Benchmark for BaCu(CO3)F2 (Pbcm)

### Volume
| source | value | notes |
|---|---|---|
| r²SCAN+U+rVV10 | 12.21 Å³/atom | calculated |
| DFT (r2SCAN) | 12.47 Å³/atom | calculated |
| lab | 12.48 Å³/atom | diffraction |